Computed values

formula & symmetry & system & functional & result & experiment \\
\hline
HgZnPo$_{2}$ & I$\bar{4}$2d, #122 & - & r2SCAN+rVV10 & formation energy from the elements -0.1 eV/atom & - \\
RbBiF$_{6}$ & R$\bar{3}$, #148 & - & PBE0 & theoretical E$_{gap}$ 6.4 eV & - \\
LuBi$_{2}$O$_{4}$F & I$\bar{4}$m2, #119 & - & DFT-HSE06 & net spin moment 0.0 μB per atom & - \\
Ti$_{3}$Mo$_{2}$As$_{4}$ & Cm, #8 & - & DFT-r2SCAN & net spin moment 0.0 μB per atom & - \\
Bi$_{2}$CuBr$_{3}$ & C2/m, #12 & - & DFT-HSE06 & theoretical E$_{gap}$ 1.2 eV & - \\
Tl$_{4}$CdF$_{6}$ & I4/mmm, #139 & - & HSEsol & formation energy from the elements -1.9 eV/atom & - \\
BaV2H6 & Fd-3m & - & a study of an altermagnet's splitting in HSE06 (with r2SCAN's k-mesh correction) & HSE06-calculated average altermagnetic (AM) splitting of opposite-spin bands 0.131 eV & - \\
Ga(BH4)Cl2 & P21/m & - & r2SCAN+D4 & lattice energy (E$_{latt}$) 53.8 kJ/mol & - \\
Na2PtH4 & P4/mmm & - & DFT-HSE06 & theoretical E$_{gap}$ 0.7 eV & - \\
Ba$_{2}$HgH$_{6}$ & Fm$\bar{3}$m, #225 & - & DFT-r2SCAN & net spin moment 0.0 μB per atom & - \\
LuNi$_{4}$Au & F$\bar{4}$3m, #216 & double counting: fixed, kelvin: 600 & PBEsol+DMFT at 600 K with a fixed double counting, paramagnetic & band gap of the paramagnetic state from DMFT 0.0 eV; DMFT mass enhancement 1/Z 1.6; DMFT electronic specific heat coefficient per formula unit 20.5 mJ/(mol K²); largest PM-state long-lived site magnetic moment along one axis calculated with DMFT 0.2 μ_B; maximum root-mean-square z component of the instantaneous local moment in DMFT 1.02 μ_B & - \\
WNCl$_{3}$ & P4$_{2}$nm, #102 & - & rev-vdW-DF2 & mass per unit volume 4.47 g/cc; decomposition energy (negative if stable) 102 meV/atom & - \\
Ag$_{2}$CoBr$_{4}$ & I$\bar{4}$2m, #121 & - & r2SCAN+rVV10 & V/N 29 Å3/atom & - \\
Rb$_{2}$CrO$_{3}$ & Cmce, #64 & - & r2SCAN+U & net spin moment 0.0 μB per atom & - \\
HgIn(CO$_{3}$)$_{2}$ & R$\bar{3}$, #148 & - & DFT-r2SCAN & maximum magnetic moment on an individual atom 0.28 μ_B; saturation magnetization 0.00 T; energy of the lowest non-ferromagnetic order relative to the ferromagnetic state -27 meV per magnetic atom & - \\
K$_{2}$Pt$_{3}$Ge & Cmcm, #63 & - & DFT-r2SCAN & V/N 20 Å3/atom & - \\
La$_{5}$Sb$_{2}$As$_{2}$Te & P6$_{3}$/mmc, #194 & - & DFT-r2SCAN & net spin moment 0.0 μB per atom & - \\
Li$_{2}$LaCu & F$\bar{4}$3m, #216 & - & DFT-PBEsol & mass per unit volume 4.36 g/cc; D(E$_{F}$) 0.97 per eV per atom & - \\
HBO2 & Pna21 & - & DFT-r2SCAN & formation energy from the elements -1.9 eV/atom & HBO2 (phase not stated): formation enthalpy -794.25 kJ/mol (298.15 K) \\
Cu$_{7}$Mn$_{3}$O$_{10}$ & C2/m, #12 & - & DFT-r2SCAN & net spin moment 0.4 μB per atom & - \\
IrSBr & P$\bar{3}$, #147 & - & r2SCAN+rVV10 & net spin moment 0.0 μB per atom & - \\
Cs$_{7}$GdO$_{5}$ & F$\bar{4}$3m, #216 & - & DFT-PBE & mass per unit volume 3.53 g/cc; decomposition energy (negative if stable) 98 meV/atom; energy of cohesion 3.24 eV/atom & - \\
NaBC & P6$_{3}$/mmc, #194 & - & r2SCAN, of the electrons alone, at long wavelengths & refraction index 2.791; birefringence Δn 1.079 & - \\
Cs$_{2}$RbRhF$_{6}$ & Fm$\bar{3}$m, #225 & - & DFT-r2SCAN & bulk elastic modulus 39 GPa & - \\
double perovskite Ca$_{2}$MgWO$_{6}$ & - & - & DFT-r2SCAN & mass per unit volume 5.52 g/cc; decomposition energy (negative if stable) -22 meV/atom; energy of cohesion 6.10 eV/atom & - \\
GaO & P6$_{3}$/mmc, #194 & - & r2SCAN+rVV10 & formation energy from the elements -1.6 eV/atom & - \\
SrCrF$_{4}$ & Cmc2$_{1}$, #36 & - & r2SCAN+rVV10 & V/N 14 Å3/atom & SrCrF4 (I4/mcm): volume 14.64 Å³/atom (diffraction) \\
YAgS$_{2}$ & P2$_{1}$2$_{1}$2$_{1}$, #19 & - & DFT-r2SCAN & V/N 22 Å3/atom & - \\
antiperovskite Sm$_{3}$TlC & - & - & the Hubbard-I limit (on PBEsol, with multiplets scaled to measurement) & E(empty 4f) − E$_{F}$ 1.39 eV; rare-earth valence (Hubbard-I) 3 & - \\
CsCdI$_{3}$ & R$\bar{3}$m, #166 & - & r2SCAN+rVV10 & formation energy from the elements -1.1 eV/atom & - \\
KCr2O2N & R-3m & - & DFT-r2SCAN & formation energy from the elements -1.7 eV/atom & - \\
Th$_{2}$NiC$_{2}$ & I4/mmm, #139 & - & DFT-r2SCAN & elastic shear modulus 55 GPa; Young's modulus 145 GPa & - \\